Simulation summary

r2SCAN meta-GGA run on GaBaLiSb2 in I-4m2 finished: atomic volume = 28.1 Å^3/atom
r²SCAN+rVV10 run on BiHf2Sc2Sb in I4mm finished: atomic volume = 23.0 Å^3/atom
SevenNet-l3i5 (machine-learned potential) run on ZnMgSe2 in R-3m finished: atomic volume = 20.2 Å^3/atom
HSE12 run on Cu2ScCaGe2 in P-3m1 finished: atomic volume = 18.5 Å^3/atom
SevenNet-l3i5 (machine-learned potential) run on AuCs2Cl in P4/mmm finished: atomic volume = 40.3 Å^3/atom
r2SCAN meta-GGA run on Zn6Au2AgHf3 in Immm finished: atomic volume = 16.2 Å^3/atom
r2SCAN meta-GGA run on Ni3S in Cmcm finished: atomic volume = 11.6 Å^3/atom
BEEF-vdW run on anatase HfO2 in I41/amd, +2% uniaxial strain along [001] finished: atomic volume = 14.3 Å^3/atom [observed: unstrained HfO2 (P21/c): volume 11.53 Å³/atom (diffraction)]
GGA-PBEsol run on Mg3ZnO4 in Cmmm finished: atomic volume = 9.4 Å^3/atom
HSE06 hybrid DFT run on Ti4AlAsN2 in P-6m2 finished: atomic volume = 12.8 Å^3/atom
r2SCAN meta-GGA run on WLiRbO4 in I-4, [001] axis strained uniaxially by -3.6% finished: atomic volume = 18.2 Å^3/atom
GGA-PBEsol run on RbC2O2 in C2/m finished: atomic volume = 16.7 Å^3/atom
HSEsol run on Y8Si5C in I-4, (001) in-plane biaxial strain of +2.4% finished: atomic volume = 23.5 Å^3/atom
r2SCAN meta-GGA run on kesterite SnZnAg2Te4, (001) in-plane biaxial strain of +2.25% finished: atomic volume = 32.6 Å^3/atom
SevenNet-l3i5 (machine-learned potential) run on BaSrGa4O8 in F-43m finished: atomic volume = 13.7 Å^3/atom
DFT-LDA run on CdPb2SeSTe in Cm finished: atomic volume = 26.0 Å^3/atom